DFT results

Compound & Symmetry & System & Method & Remark & Result & measured \\
\hline
Hf2Zr2C3N & R-3m & +2.4% biaxial strain in the (0001) plane, other dimensions held & DFT-PBEsol & - & average nearest-neighbor distance ⟨d_NN⟩ 2.325 angstrom; shortest center-to-vertex distance in the C coordination polyhedron 2.311 angstrom; maximum first-shell bond length around carbon 2.368 angstrom & - \\
B2 MgLu & Pm-3m & - & PET-OMat-S (machine-learned potential) & without LO-TO splitting & highest Γ-point phonon frequency 215 cm⁻¹ & - \\
Pt3Cu3SnSb & Pmm2 & - & SevenNet-l3i5 (machine-learned potential) & - & E_f -0.18 eV/atom & - \\
LiOH & R3m, #160 & -1.5% uniaxial strain along [0001] & DFT (r2SCAN) & without LO-TO splitting & highest Γ-point phonon frequency 3707 cm⁻¹ & unstrained LiOH (P4/nmm): highest zone-centre phonon 3678 cm⁻¹ (powder, infrared absorption) \\
PbGeO2 & P4/nmm & - & rVV10 & without LO-TO splitting & highest Γ-point phonon frequency 484 cm⁻¹ & - \\
D022 TaAl3 & - & +2% uniaxial strain along [001] & DFT (LDA) & - & density of states within about 0.2 eV of the Fermi energy 0.156 states/eV per atom; average v_F 3.575 10⁵ m/s; strain energy per atom 5.163 meV per atom; axial stress under uniaxial loading (tensile positive) 5.392 GPa & - \\
Ga3V3N8 & P-6 & +0.8% uniaxial strain along [11-20] & revPBE & doubtful: it includes the strain energy of another functional's geometry & strain energy per atom -0.975 meV per atom & - \\
BP & P63/mmc & - & rev-vdW-DF2 & - & atomic volume 15.9 Å^3/atom & BP (F-43m): volume 11.77 Å³/atom (diffraction) \\
PbHgSe2 & R3m, #160 & - & DFT (LDA) & - & calculated E_g^dir 0.719 eV & - \\
BaTiTe2H2 & Pmm2, #25 & +0.75% biaxial strain in the (100) plane & SevenNet-0 (machine-learned potential) & - & atomic volume 20.8 Å^3/atom & - \\
ordered Sb2Se1.5Te1.5 & Pmn2_1, #31 & - & DFT (LDA) & doubtful: the k-points may have missed a band edge, or a crossing of bands & calculated band gap E_g 0.29 eV & Sb2Se1.5Te1.5 (alloy): optical gap 0.09 eV (optical properties) \\
LaPb3 & Pm-3m, #221 & - & DFT-PBEsol & - & ρ 10.90 g/cm^3; average nearest-neighbor distance ⟨d_NN⟩ 3.447 angstrom; a-axis lattice constant 4.874 angstrom; Pb-site bond length averaged over the 12 nearest neighbours 3.447 angstrom & a = 4.903 Å (ordered Cu3Au type) \\
GeCrTe3 & - & sheet, +3.2% biaxial strain in its plane & hybrid DFT (HSE06) & - & magnetization M 0.60 μ_B/atom & - \\
Ga3As2N & - & atomically thin sheet, on the lattice of Ga3P2N & DFT (r2SCAN) & - & CBM depth below vacuum 3.63 eV & - \\
full-Heusler MnCo2Ge & - & - & DFT-PBE & - & E_f -0.26 eV/atom & formation enthalpy -127 kJ/mol, or -0.328 eV per atom (give or take 0.031, at 298 K, by direct synthesis calorimetry) \\
AuBr & - & atomically thin sheet, +6% uniaxial strain in its plane, at right angles to a shortest lattice vector & DFT (LDA) & - & strain energy per atom 4.514 meV per atom; uniaxial membrane stress (negative in compression) 0.618 N/m & - \\
IrPt2NiAl4 & Pmm2, #25 & - & WC & - & density of states within about 0.2 eV of the Fermi energy 0.336 states/eV per atom & - \\
GeSi2O6 & C222 & +1% uniaxial strain along [001] & DFT-PBEsol & - & maximum first-shell bond length around oxygen 1.732 angstrom; average strain perpendicular to the loading direction -0.429 % & - \\
CoNi2Si6 & I4/mmm, #139 & - & DFT-PBE & - & E_f -0.42 eV/atom & - \\
WS2 & - & atomically thin sheet & HSE06@PBE & - & calculated E_g^dir 2.539 eV & - \\
MgSiS3 & - & atomically thin sheet & DFT (r2SCAN) & - & density of states within about 0.2 eV of the Fermi energy 0.321 states/eV per atom & - \\
PbC3O8 & Immm, #71 & - & DFT-PBE & doubtful & density of states within about 0.4 eV of the Fermi energy 0.317 states/eV per atom & - \\
CoPtPd2Si4 & Pm & +1.5% uniaxial strain along [001] & revPBE & - & density of states within about 0.2 eV of the Fermi energy 0.272 states/eV per atom & - \\
NbW3O8 & Cm, #8 & - & DFT-PBEsol & - & ρ 8.703 g/cm^3; average nearest-neighbor distance ⟨d_NN⟩ 1.936 angstrom; a-axis lattice constant 12.04 angstrom; unit-cell parameter b 3.997 angstrom; cell length c 6.565 angstrom; angle between the a and c axes of the conventional cell 111.1 degrees & - \\